Simulation summary

Within SevenNet-l3i5 (machine-learned potential), CaMnF4 (I4/mcm) (+1.2% biaxial strain in the (001) plane) is found to have a lowest optical phonon frequency at Γ (imaginary shown as negative) of -77.85 cm-1.

Pt4GeSi3 (R3m) was studied in DFT (PBE), where its cell volume per atom equals 16 A^3/atom.

ordered Hf₀.₂₅Ti₀.₇₅Se₂ (Cmmm) was studied in vdW-DF2, where its total magnetic moment per atom equals 0.1 μB per atom.

Within PET-OMat-S (machine-learned potential), CsI₆RbSn (F4̄3m) (under biaxial strain of -0.75% in the (111) plane) is found to have a cell volume per atom of 47 A^3/atom.

Within DFT (PBE), ordered In₀.₅Al₀.₅Sb (R3m) (remark: doubtful: it includes the strain energy of another functional's geometry) is found to have a ΔE relative to the F4̄3m configuration of 0.044 meV/atom.

Bi₃In₅ (I4/mcm) (under 1 GPa) was studied in DFT (PBE), where its electronic density of states near the Fermi level (within about 0.4 eV) equals 0.523 states/eV per atom.

GeSi5N8 (R-3m) was studied in revPBE+D3(BJ), where its calculated minimum vertical band gap equals 2.470 eV.

Cd₄N (Pm3̄m) was studied in PET-OMat-S (machine-learned potential), where its bulk modulus equals 58 GPa.

Within HSE06@PBE, T1-phase NaNbO3 (Cmcm) (-3% biaxial strain in the (001) plane) is found to have a calculated band gap of 3.6 eV. In experiments on unstrained NaNbO3 (Pbcm), the band gap is 3.4 eV (approximate typical value).

Within WC+SOC, a sheet of IScTe is found to have a hole eff. mass (directional harmonic avg.) of 0.312 m_0.

Ba₂O₆PbTi (Pmm2) (under uniaxial strain of -2.4% in the [100] direction) was studied in DFT (PBEsol) (remark: doubtful), where its hole eff. mass (directional harmonic avg.) equals 2.267 m_0.

Within MACE-MPA-0 (machine-learned potential), GeO₂Pd (Imma) (remark: doubtful: it relaxed to a cell whose proportions differ from the given one's by over 8%) is found to have an E_form of -0.9 eV per atom.

GeN₄Si₂ (Imma) ((001) in-plane biaxial strain of +1.6%, no out-of-plane cell relaxation) was studied in HSE06@PBE, where its calculated band gap equals 3.0 eV.

Within HSEsol, zinc metatitanate (ZnTiO₃) (Pna2₁) (under biaxial strain of +3% in the (001) plane) is found to have a calculated minimum vertical band gap of 4.397 eV. In experiments on unstrained ZnTiO3 (R-3), the band gap is 3.1 eV.

Within DFT (PBEsol), ordered Mg₀.₅Hg₀.₅O (Pmn2₁) is found to have an E_form of -1.5 eV per atom.

Within DFT (PBE), epsilon-gallium telluride (P6̄m2) (remark: doubtful: it includes the strain energy of another functional's geometry) is found to have an E − E(P63/mmc) of 0.07 meV/atom.

zinc oxide (ZnO) (F4̄3m) (under uniaxial strain of +1.5% in the [111] direction) was studied in PET-OMat-S (machine-learned potential), where its E_strained − E_unstrained equals 1.453 meV/atom and its axial stress under uniaxial loading (tensile positive) equals 2.525 GPa.

Within DFT (PBEsol), a sheet of CoSb₂Te₄ is found to have a total magnetic moment per atom of 0.2 μB per atom.

Within AM05, ordered Ta₀.₇₅Nb₀.₂₅C (Pm3̄m) is found to have a cell volume per atom of 11 A^3/atom.

AsCa₄NbS₈ (C2/m) was studied in DFT (PBE), where its Voigt–Reuss–Hill shear modulus equals 24.12 GPa and its polycrystalline Young's modulus (Hill) equals 62.73 GPa.

Within DFT (PBE), magnesium oxide (MgO) (under biaxial strain of +2.4% in the (001) plane) is found to have a cell volume per atom of 10 A^3/atom. In the lab, unstrained MgO (Fm-3m) shows a volume of 9.34 Å³/atom (diffraction).

Within DFT (PBEsol), Heusler FeCo2Ge (Fm-3m) is found to have an average v_F of 2.659 10⁵ m/s and a max. atomic spin moment m_s of 2.742 μ_B.

Within PET-OMAD-S (machine-learned potential), alpha-lithium aluminum hexahydride (under uniaxial strain of +1% in the [0001] direction) is found to have a cell volume per atom of 9 A^3/atom. As measured, unstrained Li3AlH6 (R-3) has a volume of 8.94 Å³/atom (diffraction).

3C-SiC (F-43m) (-1.5% uniaxial strain along [001]) was studied in SCAN, where its cell volume per atom equals 10 A^3/atom. In the lab, unstrained SiC (F-43m) shows a volume of 10.35 Å³/atom (diffraction).

Within DFT (PBEsol), ordered InGa₀.₅Al₀.₅S₃ (Cm) (remark: doubtful) is found to have a hole eff. mass (directional harmonic avg.) of 0.676 m_0.

CrWCN (R3m) was studied in DFT (PBE), where its total magnetic moment per atom equals 0.3 μB per atom.

ordered Mg₀.₅Cd₀.₅S₀.₅Se₀.₅ (R3m) (under uniaxial strain of +2.4% in the [0001] direction) was studied in vdW-DF, where its cell volume per atom equals 28 A^3/atom.

marcasite iron disulfide (under uniaxial strain of -0.8% in the [001] direction) was studied in DFT (PBE), where its calculated band gap equals 1.0 eV.

MoWN2 (P-6m2) (on the lattice of CrWN2) was studied in DFT (PBE), where its calculated band gap equals 0.0 eV.

Within DFT (PBEsol), RuCo2Ni2Si10 (R-3m) (-2% biaxial strain in the (0001) plane) is found to have a lattice parameter a of 3.697 Å, a c of 48.46 Å, a theoretical density of 5.359 g/cc, an average nearest-neighbor distance of 2.279 Å, a shortest Co–neighbor distance in the first coordination shell of 2.254 Å and a maximum first-shell Co–neighbour separation r_max of 2.304 Å.

SSeW (P6̄m2) was studied in PBE+D3(BJ), where its lattice parameter a equals 3.214 Å, its c equals 12.47 Å, its theoretical density equals 8.780 g/cc and its average nearest-neighbor distance equals 2.473 Å.

BiS₄V (P2/m) (uniaxial [010] strain of +1.5%, laterally clamped) was studied in PBE+D3(BJ) (remark: doubtful), where its spin polarization around the Fermi energy equals 39.13 %.